formula  space group  system  functional  remark  result  measured
WCoCa2O6  No. 225  -  PET-OMat-S (machine-learned potential)  -  volume 12 Å^3/atom  WCoCa2O6 (P21/c): volume = 11.67 Å³/atom (diffraction)
RhLa4  No. 141  -  GGA-PBEsol  -  DOS near EF (about ±0.4 eV) 1.265 states/eV per atom  -
Al5Cu2NiRu6  No. 99  -  HSE  -  formation enthalpy -0.4 eV per atom  -
In2F3  P-1  -  HSE  -  computed largest energy gap near the Fermi level 0.567 eV; computed energy of the lowest unoccupied state relative to the highest occupied state 0.567 eV  -
Zn3SrBa2O6  No. 5  -  rigid-ion Morse (force field)  -  volume 16 Å^3/atom  -
TaN  No. 189  calcium-on-tantalum substitution (3-fold site), 1/18 substitution  GGA-PBEsol  -  DOS near EF (about ±0.4 eV) 0.168 states/eV per atom  -
AlGaAs2  No. 8  neutral arsenic-on-gallium antisite defect, 40-atom supercell  MGGAC  -  DOS near EF (about ±0.4 eV) 0.286 states/eV per atom  -
ScGeTe3  P21/m  -  rVV10  without LO-TO splitting  top zone-centre optical mode 213 1/cm  -
La2CoNiO6  R-3  (11-20) surface, 10.9 Å film  HSE  -  CBM depth below vacuum 5.4 eV  -
AuZrHf2N  No. 123  -  r²SCAN  -  ρ 12.80 g/cm³; mean nearest-neighbour distance 2.381 Å; avg. distance from Hf to its 2 NNs 2.194 Å; avg. distance from Zr to its 2 NNs 2.221 Å  -
MnAlSi  I4mm  (110) surface, 10.6 Å film  r²SCAN  doubtful  net spin moment 0.3 μB/atom  -
In3S4  No. 141  cadmium-on-indium substitution (6-fold site), 1/12 substitution  HSE  -  DOS near EF (about ±0.4 eV) 0.249 states/eV per atom  -
La2O3  No. 167  -  GGA-PBEsol  -  G_VRH 41.70 GPa; polycrystalline Young's modulus (Hill) 110.7 GPa; elastic tensor component C11 214.9 GPa; elastic tensor component C12 123.6 GPa; elastic tensor component C13 70.32 GPa; elastic tensor component C33 103.8 GPa  -
TiCrCl6  -  sheet  AM05  -  highest spin moment of any atom 3.199 μB  -
Mo3Nb2  No. 166  -  MACE-MPA-0 (machine-learned potential)  -  elastic tensor component C44 129.2 GPa; Poisson's ratio (Voigt–Reuss–Hill average) 0.351; isotropic aggregate VP 6.426 km s⁻¹; transverse sound velocity vt of the polycrystalline aggregate 3.080 km s⁻¹; Debye temperature derived from elastic moduli 404.1 K  Nb0.4Mo0.6 (alloy, bcc, Im-3m): Debye temperature = 429.4 K (calorimetric)
Co2Pt2Ni3  R-3m  -  SevenNet-0 (machine-learned potential)  -  elastic tensor component C44 33.93 GPa; Poisson's ratio (Voigt–Reuss–Hill average) 0.390  -
Cu2RhBa(11-20) surface  No. 166  4.3 Å thick layer  rev-vdW-DF2  -  DOS near EF (about ±0.2 eV) 0.617 states/eV per atom  -
FeLiO3  No. 148  neutral lithium-on-iron antisite defect, 40-atom supercell  GGA-PBEsol  doubtful: the moment doesn't fit the electron count, so bands are partly filled on this k-mesh  net μ_spin per cell 2.476 μB; highest spin moment of any atom 2.006 μB  -
Ca2HfO4  Pbam  Bi substituting for Hf, 1 in 4  rev-vdW-DF2  doubtful: it includes the strain energy of another functional's geometry  ΔE_sub 8.1 eV  -
AlAu4(1 0 0) surface  No. 87  10.8 Å thick layer  SCAN+rVV10  doubtful: it includes the strain energy of another functional's geometry  surface energy 1.2 J/m²  -
MoB3  No. 166  carbon-on-boron substitution, 1/24 substitution  HSE  -  DOS near EF (about ±0.4 eV) 0.112 states/eV per atom  -
Al2In2N3P(11-20) surface  No. 156  5.1 Å thick layer  HSE  -  ionization potential (IP) 5.5 eV  -
Rb2LiMnH6  P-3m1  -  GGA-PBEsol  -  formation enthalpy -0.2 eV per atom  -
CrSeBr  No. 59  nanosheet, 1L nanosheet  r2SCAN+rVV10  -  formation enthalpy -1.0 eV per atom  -
Cu5ScY4(1 1 0) surface  No. 123  7.2 Å thick layer  HSE  doubtful: it includes the strain energy of another functional's geometry  surface energy 1.2 J/m²  -
InPt6Ti  No. 123  neutral nitrogen at an interstitial site, 32-atom supercell  GGA-PBEsol  -  DOS near EF (about ±0.4 eV) 0.484 states/eV per atom  -
SnNiPd  No. 11  -  r²SCAN  -  unit-cell edge length a 3.925 Å; cell length b 3.784 Å; c lattice constant 6.387 Å; ρ 10.06 g/cm³; mean nearest-neighbour distance 2.605 Å; avg. distance from Sn to its 9 NNs 2.665 Å  -
Sb3AsSe6  No. 11  nanosheet, 1L nanosheet  rVV10  -  CBM depth below vacuum 4.6 eV  -
NpNa4O5  No. 87  chlorine-on-oxygen substitution (6-fold site), 1/15 substitution  GGA-PBEsol  -  unit-cell edge length a 7.587 Å; c lattice constant 4.802 Å; ⟨dNN⟩ (dopant site, 6-fold coordination) 2.606 Å; volumetric strain based on volume per atom 6.306 %  -
SnIn2Se(1 1 0) surface  No. 122  4.5 Å thick layer  PET-OMat-S+D3(BJ) (machine-learned potential)  -  surface energy 0.4 J/m²  -
Na3BrI2(1 1 0) surface  No. 139  12.6 Å thick layer  r²SCAN  -  computed energy band gap 4.6 eV  -
GaInAsSb(1 1 0) surface  No. 99  16.1 Å thick layer  HSE  -  DOS near EF (about ±0.2 eV) 0.223 states/eV per atom  -